Simulation summary

Ga<sub>5</sub>Sb<sub>2</sub>AsSe<sub>3</sub> [Pmm2] by r2SCAN -> calculated lowest direct bandgap 0.691 eV
C<sub>14</sub>H<sub>14</sub>N<sub>4</sub>O<sub>6</sub> [P-1], uniaxially strained by +2.4% along [010] by RS-DDH -> calculated lowest direct bandgap 5.200 eV
CdZn5O6 [P3m1] by HSE06 -> calculated lowest direct bandgap 1.669 eV
RbCN<sub>5</sub>O<sub>2</sub> [Cc] by GW (G₀W₀@PBE) -> calculated lowest direct bandgap 6.373 eV
Cd<sub>2</sub>Zn<sub>4</sub>Se<sub>3</sub>Te<sub>3</sub> [P3m1] by HSE06 -> calculated lowest direct bandgap 0.933 eV
BaSrPCl [R3m] by HSE06 -> calculated lowest direct bandgap 2.135 eV
MgHg<sub>2</sub>S<sub>3</sub> [Cc], +2.4% axial strain along [010] at fixed cross-section by CAM-B3LYP -> calculated lowest direct bandgap 4.070 eV
4H-carborundum, +3% shear deformation between [1-100] and [11-20] by evGW@r2SCAN -> calculated lowest direct bandgap 4.584 eV; vs lab value: unstrained SiC (cubic, F-43m): smallest direct gap 6.0 eV (300 K)
ordered CuGa<sub>0.5</sub>Al<sub>0.5</sub>S<sub>2</sub> [I-4], uniaxially strained by -3% along [110] by HSE06 -> calculated lowest direct bandgap 2.700 eV, hole eff. mass (directional harmonic avg.) 0.698 m_e, ΔE vs. the undeformed cell 5.503 meV/atom, σ (uniaxial, tension positive) -2.952 GPa
Sb2Te3 [P-3m1], +1% uniaxial strain along [1-100] by HSE06+D3 -> calculated lowest direct bandgap 0.584 eV, ΔE vs. the undeformed cell 0.551 meV/atom, σ (uniaxial, tension positive) 0.544 GPa
Ca4SbBr5 [C2/m] by HISS -> calculated lowest direct bandgap 2.439 eV, hole eff. mass (directional harmonic avg.) 0.570 m_e
silicon monotelluride [Cmc2<sub>1</sub>], optimized starting from the Cmc2_1 phase by M06 -> calculated lowest direct bandgap 1.672 eV
Ga8TeSe4S3 [P3m1], -0.8% biaxial strain in the (0001) plane by r2SCAN+D3(BJ) -> calculated lowest direct bandgap 0.700 eV
KHSe [P2<sub>1</sub>/m], lattice parameters set to RbHSe values by rev-vdW-DF2 -> calculated lowest direct bandgap 2.364 eV
BeHg<sub>2</sub>Te<sub>3</sub> [Cmc2<sub>1</sub>] by LDA -> calculated lowest direct bandgap 0.537 eV
HfSn<sub>3</sub>O<sub>8</sub> [C2/m] by revTPSS -> calculated lowest direct bandgap 2.131 eV
RhTeCl [C2/m], +3.6% shear strain between [001] and [010] by HSE06+D3 -> calculated lowest direct bandgap 1.789 eV, hole eff. mass (directional harmonic avg.) 1.441 m_e, ΔE vs. the undeformed cell 3.028 meV/atom, shearing stress 1.153 GPa; vs lab value: unstrained RhTeCl (C2/m): band gap 0.7 eV (295 K, transmission EELS excitation onset)
elemental nitrogen [P4<sub>2</sub>/mnm] by HSE06+D3 -> calculated lowest direct bandgap 9.374 eV, energy difference ΔE with respect to the R-3c phase -0.90 meV/atom; vs lab value: N2 (Pa-3): optical gap 8.5 eV (film, 6 K, VUV absorption)
C14H24Ge2 [C2/m] by DSH -> calculated lowest direct bandgap 7.780 eV
ordered SnS<sub>0.8</sub>Se<sub>1.2</sub> [P3m1] by LC-ωPBE -> calculated lowest direct bandgap 6.011 eV
ordered Hg<sub>0.25</sub>Cd<sub>0.75</sub>S [R3m] by r2SCAN -> calculated lowest direct bandgap 0.864 eV
AgAlS2 [P3m1] by B3LYP -> calculated lowest direct bandgap 3.109 eV; vs lab value: AgAlS2 (I-42d): band gap 3.19 eV (single crystal, 300 K, thermoreflectance)
C<sub>6</sub>H<sub>8</sub>N<sub>2</sub>O<sub>3</sub> [C2/c], at p = 1.5 GPa by HSE06+D3(BJ) -> calculated lowest direct bandgap 4.484 eV
W<sub>3</sub>S<sub>2</sub>Se<sub>4</sub> [P3m1] by DD-r2SCANH -> calculated lowest direct bandgap 1.253 eV